DFT results

crystal  space group  system  experiment  functional  result
orthorhombic Fr$_2$BeSe$_2$  Ibam, #72  copper-for-beryllium substitution, on 1 of 6 sublattice sites  -  r²SCAN  cell length a 7.553 Å; b-axis length 14.59 Å; length of lattice vector c 6.413 Å; ⟨d$_{NN}$⟩ (dopant site, 4-fold coordination) 2.460 Å; volumetric strain based on volume per atom 1.056 %
orthorhombic Ag$_2$GeS$_3$  Cmc2$_1$, #36  -  a = 11.79, b = 7.075, c = 6.342 Å (powder XRD refinement, on the paper's own axes)  r²SCAN  cell length a 11.82 Å; b-axis length 7.041 Å; length of lattice vector c 6.449 Å
monoclinic CdHg$_2$SeTe$_2$  C2, #5  -  -  HSE  cell length a 7.706 Å; b-axis length 4.935 Å; length of lattice vector c 10.37 Å; ρ$_{calc}$ 7.180 g/cm3; average distance from each atom to its closest neighbor 2.604 Å; average nearest-neighbor distance around Cd (CN = 4) 2.870 Å
tetragonal Hf$_3$Te$_2$  I4/mmm, #139  manganese-for-hafnium substitution (10-fold site), on 1 of 15 sublattice sites  -  r²SCAN+rVV10  cell length a 3.668 Å; length of lattice vector c 18.12 Å; ⟨d$_{NN}$⟩ (dopant site, 10-fold coordination) 2.973 Å; volumetric strain based on volume per atom -1.698 %
C40 TiSi$_2$  P6$_2$22, #180  -  TiSi2 (Fddd): density 4.07 g/cm³; TiSi2 (P6422): a = 4.69, c = 6.49 Å (film, Bragg-Brentano X-ray diffraction)  r²SCAN  cell length a 4.705 Å; length of lattice vector c 6.561 Å; ρ$_{calc}$ 4.121 g/cm3; average distance from each atom to its closest neighbor 2.564 Å; minimum interatomic distance 2.553 Å
PdNi$_2$P  -  film with its surfaces parallel to the (010) planes, approximately 8 Å thick, indexed in the unit cell of the ordered structure  -  GGA-PBEsol  cell length a 3.447 Å; b-axis length 6.489 Å; average distance from each atom to its closest neighbor 2.252 Å; thickness between the outermost atoms 7.097 Å
monoclinic CsAuCdTe$_2$  C2/m, #12  iodine-for-tellurium substitution, on 1 of 12 sublattice sites  -  GGA-PBEsol  cell length a 6.932 Å; b-axis length 14.56 Å; length of lattice vector c 7.055 Å; ⟨d$_{NN}$⟩ (dopant site, 3-fold coordination) 2.957 Å; volumetric strain based on volume per atom 0.828 %
orthorhombic Ag$_2$CrGaF$_8$  Cmmm, #65  -  -  r²SCAN  cell length a 7.410 Å; b-axis length 7.563 Å; length of lattice vector c 6.035 Å